At the r²SCAN level, Ti2CuGa (P4/mmm) shows an elastic shear modulus of 66 GPa and an E of 169 GPa.

Experimentally, HfSi (Pnma) has a volume of 16.97 Å³/atom (diffraction). According to r²SCAN, FeB-type hafnium monosilicide (Pnma) has a mean atomic volume of 16.9 Å^3/atom.

At the the Wannier-Mott model (on r2SCAN's masses and permittivity) level, orthorhombic CsNdCdTe3 (Cmcm) (remark: by the Wannier-Mott model) shows an Eb (lowest singlet exciton, G0W0 QP levels) of 0.092 eV.

At the HSE06 level, titanite-type CaAlSiO4F shows a calculated Eg of 7.27 eV.

At the r²SCAN level, tetragonal SrAu3Ge (P4/nmm) shows a bulk modulus K of 80 GPa.

At the r²SCAN level, Hf2CS MAX phase shows an elastic shear modulus of 130 GPa and an E of 316 GPa.

According to r²SCAN, trigonal LiAgI2 (P3m1) has a crystallographic density Dx of 4.46 g/cm3, an energy relative to the most stable decomposition products of 3 meV per atom and a cohesive energy of 2.59 eV atom⁻¹.

At the r2SCAN+rVV10 level, monoclinic Ag2ZnSiO4 (Pc) shows an elastic shear modulus of 18 GPa and an E of 52 GPa.

At the r²SCAN level, Cs2PtAs2 (Cmcm) shows a mean atomic volume of 34.5 Å^3/atom.

At the r2SCAN+rVV10 level, monoclinic SnI2Cl2 (10-1) (C2/c) shows a γ_surf of 0.11 J m-2.

At the r2SCAN+rVV10 level, monoclinic Sn5Se6 (110) (C2/m) shows an E_vac − E_VBM of 4.82 eV.

Measurements on CuNb2O6 (phase not stated) find a band gap of 1.9 eV (powder, p-type, solution combustion synthesis, calcined at 600 C). According to r²SCAN, tetragonal copper(II) niobate (P42/mnm) has a calculated Eg of 0.32 eV.

According to r2SCAN+rVV10, monoclinic Ca2P2S6 (P21/c) has an enthalpy of formation of -1.26 eV atom⁻¹.

At the r2SCAN+rVV10 level, a (10-1)-oriented surface of monoclinic BiMo2O7(O3) (P21/m) shows a γ_surf of 0.26 J m-2.

At the r²SCAN level, orthorhombic silicon(IV) sulfide shows an energy to release solid elemental sulfur of 1.14 eV per S atom and a weight loss as sulfur in the first decomposition step of 69.5 %.

In the lab, Be(OH)2 (P212121) shows a volume of 7.36 Å³/atom (50 K, diffraction). At the the RPA on the volume (on r2SCAN's orbitals) level, behoite (beryllium dihydroxide) shows a RPA equilibrium volume of 7.49 Å^3/atom.

According to r2SCAN+U, rhombohedral ordered Ba0.2Sr0.8O (R-3m) has a crystallographic density Dx of 5.25 g/cm3 and an energy relative to the most stable decomposition products of 14 meV per atom.

According to HSE06, CdGeO3 ilmenite (R-3) has a calculated Eg^dir of 3.52 eV and a calculated Eg (with SOC) of 3.36 eV.

According to r²SCAN, tetragonal TbRh2Ge2 (105) (I4/mmm) has a γ_surf of 1.38 J m-2.

According to r2SCAN+U, holmium orthoaluminate perovskite (100) has a γ_surf of 1.75 J m-2.

According to HSE06, rhombohedral Bi3ScO6 (R-3) has a calculated Eg^dir of 3.62 eV.

According to r2SCAN+U, Bi2CuO4 (P4/ncc) has a bulk modulus K of 61 GPa.

According to r²SCAN, tetragonal Cu2BeSnTe4 (I-4) has a mean atomic volume of 27.2 Å^3/atom.

At the r²SCAN level, orthorhombic BaAl4S7 (Pmn21) shows an enthalpy of formation of -1.53 eV atom⁻¹.

Measurements on LiV2O5 (Cmcm) find a volume of 12.53 Å³/atom (diffraction). At the r2SCAN+U level, orthorhombic LiV2O5 (Pmn21) shows a mean atomic volume of 11.8 Å^3/atom.

According to HSE06, monoclinic ordered AgGaSe1.5S0.5 (C2) has a calculated Eg^dir of 1.59 eV, a crystallographic density Dx of 5.35 g/cm3 and an energy relative to the most stable decomposition products of 3 meV per atom.

According to r2SCAN+U, monoclinic Ti2VO4 (C2/m) has an enthalpy of formation of -2.84 eV atom⁻¹.

According to r²SCAN, orthorhombic ZnGaPS (Pmm2) has a net magnetic moment μ of 0.00 Bohr magnetons per atom.

At the r²SCAN level, hexagonal Ca3SbBO3 (P63/mmc) shows a bulk modulus K of 67 GPa.

At the a photovoltaic cell's simulation (drift-diffusion, with HSE06's gap and AMSET on r2SCAN's bands) level, chalcopyrite magnesium silicon arsenide (I-42d) shows an optical-to-electrical conversion efficiency under 520 nm laser irradiation of 7.3 %, a FF under 520 nm laser irradiation of 70 %, a zero-bias spectral responsivity (SR) at a laser wavelength of 520 nm of 89 mA/W and an open-circuit voltage under 520 nm laser illumination of 1.17 V.

According to r2SCAN+U, tetragonal strontium cobalt vanadate (I41cd) has a crystallographic density Dx of 4.55 g/cm3 and an energy relative to the most stable decomposition products of -11 meV per atom.

Measurements on LiLa2MoO6 (P21/c) find a volume of 12.54 Å³/atom (295 K, diffraction). According to HSE06, LiLa2MoO6 (P21/c) has a mean atomic volume of 12.6 Å^3/atom.